Simulation summary

We ran SevenNet-0 (machine-learned potential) on rock-salt thorium monosulfide and found that its mean atomic volume is 23.3 A^3/atom. As measured, it has a volume of 22.80 Å³/atom (diffraction).

We ran GGA-PBE on yuanjiangite (AuSn) and found that its mean atomic volume is 24.1 A^3/atom. In the lab, it shows a volume of 22.35 Å³/atom (diffraction).

When B1 indium(III) nitride is calculated with GGA-PBEsol, the mean atomic volume is 12.6 A^3/atom. In experiments on InN (P63mc), the volume is 15.39 Å³/atom (diffraction).

We ran PET-OMat-S (machine-learned potential) on hexagonal Sc2Si3Y2 (P-6m2) and found that its mean atomic volume is 25.5 A^3/atom.

When orthorhombic ordered Mg0.5Zn0.5O (Cmmm) is calculated with r²SCAN, the mean atomic volume is 12.3 A^3/atom.

When MnFeTe2 (P-3m1) is calculated with GGA-PBE, the mean atomic volume is 20.0 A^3/atom.

We ran GGA-PBEsol on tetragonal Co3Fe2Ga (P4/mmm) and found that its mean atomic volume is 11.3 A^3/atom.

When orthorhombic HfSi8Ta2Ti4V (Cmmm) is calculated with vdW-DF, the mean atomic volume is 15.9 A^3/atom.

When orthorhombic HgSeSn3Te3 (Amm2) is calculated with GGA-PBEsol, the mean atomic volume is 29.8 A^3/atom.

When monoclinic NbSi4TiZr2 (Pm) is calculated with GGA-PBE, the mean atomic volume is 16.5 A^3/atom.

When orthorhombic B4Co2Mo (Immm) is calculated with r²SCAN, the mean atomic volume is 8.1 A^3/atom. Measurements on it find a volume of 8.34 Å³/atom (diffraction).

When Ga5AlSb6 (Pm) is calculated with SevenNet-0 (machine-learned potential), the mean atomic volume is 30.1 A^3/atom.

When Bi2MnFeO6 (R3) is calculated with GGA-PBEsol, the mean atomic volume is 11.7 A^3/atom.

We ran SevenNet-l3i5 (machine-learned potential) on rhombohedral CrNaSe2 (R-3m) and found that its mean atomic volume is 21.1 A^3/atom. Experimentally, CrNaSe2 (R-3m) has a volume of 20.34 Å³/atom (4 K, diffraction).

When Si2CGe (R3m) is calculated with r²SCAN, the mean atomic volume is 15.2 A^3/atom.

We ran PET-OMAD-S (machine-learned potential) on orthorhombic CCsNS (Pnma) and found that its mean atomic volume is 25.7 A^3/atom. In the lab, CCsNS (Pnma) shows a volume of 26.31 Å³/atom (diffraction).

We ran GGA-PBE on Si3GeO8 (P3m1) and found that its mean atomic volume is 18.6 A^3/atom.

When monoclinic MoS2Se2W (Cm) is calculated with PET-OMAD-S+D3(BJ) (machine-learned potential), the mean atomic volume is 17.6 A^3/atom.

When Cd3HgTe4 (Pm-3m) is calculated with PET-OMat-S (machine-learned potential), the mean atomic volume is 28.9 A^3/atom.

We ran PET-OMAD-S (machine-learned potential) on monoclinic ordered In0.6Ga0.4As (Cm) and found that its mean atomic volume is 25.9 A^3/atom.

We ran GGA-PBEsol on monoclinic Al3As2Ga2P3 (Cm) and found that its mean atomic volume is 21.3 A^3/atom.

We ran GGA-PBE on zircon-type BNbO4 and found that its mean atomic volume is 9.1 A^3/atom. Experiment gives it a volume of 8.81 Å³/atom (diffraction).

We ran GGA-PBE on orthorhombic ordered Hf0.5Ti0.5O2 (Pmmm) and found that its mean atomic volume is 11.6 A^3/atom.

When trigonal ordered Cd0.5Zn0.5Te (P3m1) is calculated with r²SCAN, the mean atomic volume is 31.8 A^3/atom.

We ran rigid-ion Morse (force field) on θ-aluminium oxide (C2/m) and found that its mean atomic volume is 8.9 A^3/atom. Measurements on it find a volume of 9.37 Å³/atom (diffraction).

When cubic ReW3 (Pm-3n) is calculated with RPBE, the mean atomic volume is 16.2 A^3/atom.

When Pb4SiGe (P4/mmm) is calculated with GGA-PBE, the mean atomic volume is 30.7 A^3/atom.

When rhombohedral AlBi2O6Sc (R3) is calculated with DFT-LDA, the mean atomic volume is 11.9 A^3/atom.

We ran rev-vdW-DF2 on trigonal MoS3SeW (P3m1) and found that its mean atomic volume is 18.5 A^3/atom.

We ran SevenNet-l3i5 (machine-learned potential) on zinc-blende indium(III) antimonide and found that its mean atomic volume is 36.7 A^3/atom. In the lab, it shows a volume of 33.98 Å³/atom (diffraction).

We ran PET-OMat-S (machine-learned potential) on tetragonal CHf2N2Ti (I4/mmm) and found that its mean atomic volume is 11.3 A^3/atom.

We ran revPBE on fluorite magnesium fluoride (Fm-3m) and found that its mean atomic volume is 10.9 A^3/atom. Measurements on MgF2 (P42/mnm) find a volume of 10.73 Å³/atom (diffraction).